Simulation summary

Q: What does PBEsol give for Ga3AlSb4 [#25]?
A: The calculated smallest direct gap is 0.293 eV.

Task: estimate the TPSS result for SnGe3S4 [Cm].
Answer: calculated smallest direct gap 0.936 eV
In experiments on Ge0.75Sn0.25S (Pnma), the smallest direct gap is 1.43 eV (nanostructure, diffuse reflectance).

Q: What does GW (G₀W₀@PBE) give for Janus SnSSe [P3m1]?
A: The calculated smallest direct gap is 1.932 eV.

Q: What does B3LYP give for CdTe (ε_biax = +1% in the (110) plane, all other strains zero)?
A: The calculated smallest direct gap is 1.784 eV.
Experimentally, unstrained CdTe (F-43m) has a band gap of 1.5 eV (bulk).

Task: estimate the HSE03 result for a free-standing 2D crystal of SnCl2 (lattice parameters set to PbCl2 values).
Answer: calculated smallest direct gap 3.872 eV

Task: estimate the PBE result for Y6ScGaN8 [#12] (uniaxial strain ∥ [001]: +1%).
Answer: calculated smallest direct gap 0.699 eV

Q: What does RPBE give for Ga3AlO6 [#8] (+0.5% (100) biaxial strain)?
A: The calculated smallest direct gap is 2.571 eV.
As measured, Al0.5Ga1.5O3 (alloy, monoclinic beta, C2/m) has a band gap of 5.15 eV (film, XPS energy loss onset).

Task: estimate the PBE+D3(BJ) result for ZnSnO2 [P4mm].
Answer: calculated smallest direct gap 1.794 eV